Relaxed structures from a DFT study of Re on Hf's site in HfZrO4 (Cmmm)

They can include metastable forms and reference structures, such as a clean host or a free molecule. Learned potentials proposed many of the starting structures, and made any amorphous part.

A periodic cell (Hf11O48ReZr12, charge -1, net moment 2 μB), relaxed in DD-RSH-CAM with forces of up to 0.16 eV/Å left:
72
Lattice="6.855 -6.8707 0 -6.855 -6.8707 0 0 0 -9.7154" pbc="T T T"
O -0.001 -12.382 -8.064
Zr 0 -10.336 -8.107
O -3.437 -8.981 -8.096
O 3.44 -8.982 -8.096
O 0 -8.196 -8.098
Zr -3.458 -6.871 -8.103
Zr 3.462 -6.872 -8.103
O 0 -5.548 -8.098
O -3.437 -4.762 -8.096
O 3.439 -4.763 -8.096
Zr 0 -3.408 -8.106
O -0.001 -1.363 -8.064
O -1.332 -10.296 -6.475
O 1.334 -10.297 -6.475
O -4.754 -6.872 -6.474
O -2.105 -6.872 -6.483
Hf 0.001 -6.872 -6.482
O 2.108 -6.872 -6.484
O 4.755 -6.872 -6.474
Hf -3.427 -3.438 -6.478
O -1.333 -3.447 -6.474
O 1.335 -3.447 -6.475
Hf 3.428 -3.437 -6.479
Hf 0.001 0 -6.527
O 0.001 -12.413 -4.859
Zr 0.001 -10.33 -4.858
O -3.435 -8.981 -4.858
O 3.436 -8.98 -4.858
O 0.001 -8.196 -4.858
Zr -3.421 -6.871 -4.858
Zr 3.423 -6.872 -4.857
O 0.001 -5.549 -4.858
O -3.434 -4.764 -4.858
O 3.436 -4.763 -4.858
Zr 0 -3.414 -4.857
O 0.001 -1.331 -4.858
O -1.333 -10.297 -3.241
O 1.334 -10.296 -3.241
O -4.754 -6.873 -3.242
O -2.106 -6.873 -3.232
Hf 0.001 -6.872 -3.234
O 2.107 -6.872 -3.233
O 4.756 -6.872 -3.241
Hf -3.427 -3.437 -3.237
O -1.334 -3.447 -3.241
O 1.335 -3.448 -3.242
Hf 3.429 -3.438 -3.237
Hf 0 -0.001 -3.186
O 0.002 -12.381 -1.652
O 0.002 -1.363 -1.653
Zr 0.002 -10.335 -1.61
O -3.438 -8.981 -1.62
O 3.438 -8.981 -1.62
O 0.001 -8.196 -1.618
Zr -3.459 -6.871 -1.613
Zr 3.46 -6.872 -1.612
O 0.001 -5.548 -1.618
O -3.437 -4.763 -1.62
O 3.438 -4.763 -1.62
Zr 0.001 -3.41 -1.611
O -1.337 -10.285 -0.001
O 1.339 -10.285 0
O -4.79 -6.873 0.001
O -2.117 -6.872 0
Hf 0.001 -6.872 0
O 2.118 -6.872 0
O 4.792 -6.873 -0.002
O -1.337 -3.459 -0.001
O 1.338 -3.459 0
Hf -3.427 -3.437 -0.001
Hf 3.429 -3.437 0
Re 0.001 -0.001 -0.001

A periodic cell (Hf11O48ReZr12, charge -3), relaxed in DD-RSH-CAM with forces of up to 0.23 eV/Å left:
72
Lattice="6.855 -6.8707 0 -6.855 -6.8707 0 0 0 -9.7154" pbc="T T T"
O -4.761 -6.872 -9.686
O 2.114 -6.872 -9.701
Re 6.743 -6.873 -9.465
Zr 3.728 -6.872 -8.176
Zr 0.012 -10.249 -8.089
O -3.447 -8.995 -8.093
O 3.526 -8.977 -8.11
O -0.013 -8.159 -8.097
Zr -3.47 -6.872 -8.104
O -0.013 -5.585 -8.096
O 3.526 -4.767 -8.11
O -3.447 -4.749 -8.094
Zr 0.012 -3.495 -8.093
O 0.081 -12.193 -8.016
O 0.084 -1.55 -8.012
Hf 6.831 -6.871 -6.715
O -1.338 -10.257 -6.452
O 1.356 -10.221 -6.455
O -4.749 -6.871 -6.482
O -2.101 -6.872 -6.465
Hf 0.043 -6.872 -6.465
O 2.132 -6.872 -6.518
O -1.337 -3.487 -6.453
O 1.356 -3.525 -6.455
Hf -3.418 -3.427 -6.478
Hf 3.436 -3.447 -6.478
O 4.783 -6.872 -6.388
Zr 0.006 -10.364 -4.852
O -3.451 -8.981 -4.868
O 3.44 -8.989 -4.854
O -0.007 -8.197 -4.852
Zr -3.444 -6.872 -4.86
Zr 3.379 -6.872 -4.887
O -0.007 -5.547 -4.852
O -3.45 -4.763 -4.867
O 3.44 -4.755 -4.853
Zr 0.006 -3.379 -4.854
O 0.004 -12.387 -4.839
O 0.004 -1.356 -4.839
O 2.052 -6.872 -3.289
O 4.72 -6.872 -3.263
Hf -3.427 -10.301 -3.241
O -1.341 -10.291 -3.236
O 1.34 -10.309 -3.236
O -4.777 -6.872 -3.235
O -2.136 -6.872 -3.236
Hf -0.044 -6.872 -3.235
Hf 6.799 -6.872 -3.204
O -1.341 -3.453 -3.236
Hf -3.427 -3.443 -3.241
O 1.34 -3.435 -3.236
O -0.022 -12.387 -1.621
Zr 0.005 -10.388 -1.603
O -3.45 -8.981 -1.619
O 3.41 -9.003 -1.639
O 0.003 -8.196 -1.625
Zr -3.522 -6.872 -1.573
Zr 3.361 -6.872 -1.625
O 0.003 -5.548 -1.625
O -3.45 -4.764 -1.619
O 3.41 -4.741 -1.638
Zr 0.005 -3.356 -1.604
O -0.022 -1.358 -1.622
O 4.743 -6.872 -0.23
Hf -3.421 -10.309 -0.009
O -1.336 -10.254 -0.009
O 1.351 -10.238 -0.006
O -2.115 -6.872 -0.006
Hf 0.022 -6.872 -0.021
O -1.337 -3.489 -0.009
O 1.351 -3.506 -0.007
Hf -3.421 -3.435 -0.009

A periodic cell (Hf11O48ReZr12, charge -2, net moment 1 μB), relaxed in HSE06 with forces of up to 0.12 eV/Å left:
72
Lattice="6.855 -6.8707 0 -6.855 -6.8707 0 0 0 -9.7154" pbc="T T T"
O 2.101 -6.872 -9.707
Re 6.852 -6.872 -9.653
Zr -0.001 -10.307 -8.105
O -3.442 -8.983 -8.096
O 3.452 -8.981 -8.097
O -0.003 -8.184 -8.094
Zr -3.467 -6.872 -8.113
Zr 3.507 -6.872 -8.118
O -0.003 -5.56 -8.094
O -3.442 -4.762 -8.096
O 3.452 -4.763 -8.097
Zr -0.002 -3.437 -8.105
O -0.005 -12.308 -8.027
O -0.005 -1.436 -8.027
Hf -6.846 -6.872 -6.589
O -1.343 -10.271 -6.464
O 1.345 -10.27 -6.467
O -4.755 -6.872 -6.477
O -2.097 -6.872 -6.474
Hf 0.009 -6.872 -6.473
O 2.105 -6.872 -6.485
O 4.763 -6.872 -6.472
O -1.343 -3.473 -6.464
O 1.345 -3.473 -6.466
Hf -3.427 -3.436 -6.477
Hf 3.428 -3.437 -6.477
O 0.001 -12.413 -4.855
Zr 0.001 -10.351 -4.858
O -3.446 -8.978 -4.859
O 3.447 -8.978 -4.859
O 0.001 -8.205 -4.857
Zr -3.42 -6.872 -4.861
Zr 3.42 -6.872 -4.863
O 0.001 -5.539 -4.857
O -3.447 -4.766 -4.859
O 3.447 -4.766 -4.859
Zr 0.001 -3.393 -4.858
O 0.001 -1.331 -4.855
O 2.093 -6.872 -3.257
O -1.342 -10.288 -3.242
O 1.343 -10.288 -3.245
O -4.758 -6.872 -3.24
O -2.098 -6.872 -3.248
Hf -0.008 -6.872 -3.238
O 4.753 -6.872 -3.237
Hf 6.846 -6.872 -3.167
O -1.342 -3.456 -3.242
O 1.343 -3.455 -3.245
Hf -3.426 -3.437 -3.24
Hf 3.429 -3.437 -3.24
O 0.009 -12.361 -1.65
Zr 0.004 -10.348 -1.61
O -3.438 -8.982 -1.624
O 3.431 -8.983 -1.625
O 0.005 -8.194 -1.624
Zr -3.47 -6.872 -1.608
Zr 3.437 -6.872 -1.611
O 0.005 -5.55 -1.624
O -3.438 -4.762 -1.624
O 3.431 -4.761 -1.625
Zr 0.003 -3.396 -1.61
O 0.009 -1.383 -1.65
O -1.346 -10.268 -0.004
O 1.348 -10.267 0
O -4.737 -6.872 -0.011
O -2.101 -6.872 -0.002
Hf 0.001 -6.872 -0.007
O 4.736 -6.872 -0.039
O -1.346 -3.476 -0.004
O 1.348 -3.477 0
Hf -3.426 -3.436 -0.003
Hf 3.428 -3.437 -0.003

A periodic cell (Hf11O48ReZr12, charge -2, net moment 1 μB), relaxed in DD-RSH-CAM with forces of up to 0.18 eV/Å left:
72
Lattice="6.855 -6.8707 0 -6.855 -6.8707 0 0 0 -9.7154" pbc="T T T"
Re -6.851 -6.872 -9.655
O -4.718 -6.872 -9.709
O 2.101 -6.872 -9.707
O 1.341 -3.47 -9.714
Zr -0.003 -10.309 -8.104
O -3.435 -8.987 -8.095
O 3.45 -8.983 -8.099
O -0.007 -8.185 -8.093
Zr -3.449 -6.872 -8.114
Zr 3.512 -6.872 -8.122
O -0.007 -5.559 -8.093
O -3.435 -4.757 -8.095
O 3.45 -4.761 -8.099
Zr -0.003 -3.436 -8.104
O 0 -12.309 -8.002
O 0 -1.435 -8.003
Hf -6.838 -6.872 -6.583
O -1.341 -10.271 -6.464
O 1.341 -10.266 -6.468
O -4.742 -6.872 -6.479
O -2.098 -6.872 -6.467
Hf 0.015 -6.872 -6.473
O 2.111 -6.872 -6.483
O 4.757 -6.872 -6.48
O -1.341 -3.473 -6.464
O 1.341 -3.478 -6.468
Hf -3.427 -3.435 -6.478
Hf 3.428 -3.438 -6.478
O 0.003 -12.411 -4.855
Zr 0.001 -10.349 -4.861
O -3.445 -8.982 -4.861
O 3.446 -8.981 -4.858
O 0 -8.199 -4.856
Zr -3.42 -6.872 -4.857
Zr 3.418 -6.872 -4.864
O 0 -5.545 -4.856
O -3.445 -4.762 -4.861
O 3.446 -4.763 -4.858
Zr 0.001 -3.396 -4.861
O 0.003 -1.334 -4.855
O 2.097 -6.872 -3.26
O -1.338 -10.284 -3.245
O 1.339 -10.29 -3.248
O -4.752 -6.872 -3.237
O -2.106 -6.872 -3.244
Hf -0.015 -6.872 -3.235
O 4.744 -6.872 -3.236
Hf 6.84 -6.872 -3.178
O -1.337 -3.46 -3.245
O 1.339 -3.454 -3.248
Hf -3.426 -3.436 -3.239
Hf 3.429 -3.438 -3.239
O 0.003 -12.36 -1.671
O 0.002 -1.384 -1.671
Zr 0.004 -10.357 -1.614
O -3.439 -8.984 -1.622
O 3.427 -8.986 -1.627
O 0.008 -8.191 -1.623
Zr -3.481 -6.872 -1.597
Zr 3.424 -6.872 -1.612
O 0.008 -5.553 -1.623
O -3.439 -4.76 -1.622
O 3.427 -4.758 -1.627
Zr 0.004 -3.387 -1.613
O -1.34 -10.272 -0.007
O 1.341 -10.274 0.001
O -2.097 -6.872 -0.004
Hf 0.003 -6.872 -0.009
O 4.716 -6.872 -0.039
O -1.341 -3.472 -0.007
Hf -3.427 -3.436 -0.003
Hf 3.428 -3.437 -0.003
